When Ga4Al4P3As5 (Pm) (-0.8% uniaxial strain along [010]) is calculated with r2SCAN, the theoretical electronic band gap is 1.5 eV.
When ordered Hf0.5Ti0.5O2 (No. 47) (uniaxially strained by -2.4% along [100]) is calculated with r2SCAN, the volume per atom is 11 Å³ per atom.
We ran PBE on ordered Ti0.5Zr0.5O2 (No. 65) (using the TiGeO4 cell parameters) and found that its εs is 62. Experimentally, unstrained Ti0.5Zr0.5O2 (disordered (high-temperature form), Pbcn) has a static permittivity of 42.4 (ceramic, at 8.3 GHz, 94% dense, quenched, cation-disordered).
When a two-dimensional structure of NbMoSe4 (biaxial strain ε∥ = +2.25%) is calculated with PBE, the mean NN distance is 2.580 Å, the out-of-plane distance between the outermost atoms is 3.317 Å, the shortest Se–neighbor distance in the first coordination shell is 2.571 Å and the d_max from Se to its first coordination shell is 2.628 Å.
When InN (uniaxially strained by -1.5% along [0001]) is calculated with PET-OMat-S (machine-learned potential), the volume per atom is 16 Å³ per atom. Experiment gives unstrained InN (P63mc) a volume of 15.39 Å³/atom (diffraction).
When MnAlO3 (P-1) (+2.4% biaxial strain in the (001) plane) is calculated with PBE, the volume per atom is 10 Å³ per atom.
We ran PBE+D3(BJ) on ordered Bi2S1.5Te1.5 (No. 160) (biaxially strained by +1.5% in the (001) plane) and found that its volume per atom is 30 Å³ per atom.
We ran rev-vdW-DF2 on B2NSb (No. 164) and found that its density of states N(E) averaged over approximately EF ± 0.2 eV is 0.277 states/eV per atom and its average Fermi velocity is 10.00 10⁵ m/s.
We ran PBE+U on K2LiFe3F12 (No. 12) and found that its maximum atom-resolved spin moment is 4.420 μB.
We ran PET-OMat-S+D3(BJ) (machine-learned potential) on ordered Hg0.25Zn0.75Te (No. 156) and found that its lowest zone-center optical phonon frequency (negative if imaginary) is 21.52 cm⁻¹.
When a two-dimensional structure of TiPSe3 is calculated with LDA, the E_vac − EF is 4.2 eV.
When AlVSi2S2 (No. 99) is calculated with SevenNet-l3i5 (machine-learned potential), the bulk modulus K is 89 GPa.
We ran revPBE on NaMgAs (No. 129) (uniaxially strained by -1.5% along [001]) and found that its volume per atom is 24 Å³ per atom. As measured, unstrained NaMgAs (P4/nmm) has a volume of 23.18 Å³/atom (diffraction).
When TiO2 (No. 154) (biaxially strained by -0.8% in the (0001) plane) is calculated with PET-OMAD-S (machine-learned potential), the lowest zone-center optical phonon frequency (negative if imaginary) is 29.43 cm⁻¹.
When Hg2BiCl (No. 160) is calculated with PBE+D4, the volume per atom is 35 Å³ per atom.
We ran PET-OMAD-S (machine-learned potential) on Ti2MoVSi4 (No. 25) (+3% (010) biaxial strain, out-of-plane dimension fixed) and found that its energy difference ΔE with respect to the unstrained lattice is 22.50 meV per atom and its mean in-plane stress (negative in compression) is 8.022 GPa.
We ran rSCAN on AlB2 (No. 191) and found that its volume per atom is 8 Å³ per atom.
When SiC (No. 187) (+3.6% (0001) biaxial strain, out-of-plane dimension fixed) is calculated with GFN1-xTB (tight binding) (remark: doubtful), the directional harmonic mean hole mass ⟨1/mh*⟩⁻¹ is 1.788 m0. Experiment gives unstrained SiC (phase not stated) a hole mass of 1 m_e.
When hcp Li (P63/mmc) is calculated with PBE+D3(BJ), the density of states N(E) averaged over approximately EF ± 0.4 eV is 0.446 states/eV per atom, the isotropic shear modulus μ (Hill approximation) is 6.11 GPa, the Young's modulus (Voigt–Reuss–Hill average) is 16.21 GPa, the structural energy difference ΔE relative to the bcc phase is -4.32 meV per atom, the Voigt-Reuss-Hill Poisson ratio ν_VRH is 0.326 and the longitudinal sound speed in the polycrystalline material is 6.239 km/s. Experimentally, Li (Im-3m) has a Young's modulus of 11.47 GPa. Experimentally, Li (bcc, Im-3m) has a shear modulus of 4.3 GPa and a Poisson's ratio of 0.36. Experimentally, Li (cubic, Im-3m) has a longitudinal speed of sound of 5.868 km/s (0 K).
We ran HSE06@PBE on ZnN2H4Te (No. 4) and found that its theoretical electronic band gap is 3.2 eV.
When MgPbO2 (P4mm) is calculated with LAK, the theoretical Eg^dir is 2.709 eV.
When Ti2PdNiSi4 (No. 6) is calculated with MS2 (remark: doubtful), the density of states N(E) averaged over approximately EF ± 0.2 eV is 0.286 states/eV per atom.
When L12 NiAu3 is calculated with RPBE, the longitudinal sound speed in the polycrystalline material is 3.213 km/s, the aggregate shear-wave velocity VS is 1.095 km/s and the Debye temperature ΘD from the average sound velocity is 144.4 K.
When PtNiGeSi (No. 11) (ε = +3% along [100], all other strain components zero) is calculated with PBEsol, the density of states N(E) averaged over approximately EF ± 0.2 eV is 0.368 states/eV per atom.
We ran r2SCAN+rVV10 on MgReN2 (No. 194) and found that its density of states N(E) averaged over approximately EF ± 0.2 eV is 0.723 states/eV per atom.
When Be3La2P4 (No. 187) is calculated with PBEsol, the theoretical electronic band gap is 0.0 eV.
We ran PBE+D3(BJ) on NaGaSeTe (No. 187) and found that its enthalpy of formation is -0.2 eV atom⁻¹.
We ran PBEsol on CsCaH3 (Pm-3m) and found that its conduction-band effective mass is 0.44 m0.
We ran PBE on hcp Ir (P63/mmc) and found that its bulk modulus K is 343 GPa. Measurements on Ir (Fm-3m) find a bulk modulus of 357 GPa.
When Rh is calculated with PBEsol, the volume per atom is 14 Å³ per atom. Measurements on Rh (Fm-3m) find a volume of 13.75 Å³/atom (diffraction).
We ran r2SCAN on Bi2FeAlO6 (No. 146) (remark: not the ground state) and found that its maximum atom-resolved spin moment is 4.100 μB.
When a two-dimensional structure of NaScI4 is calculated with PBE, the ionization energy is 6.2 eV.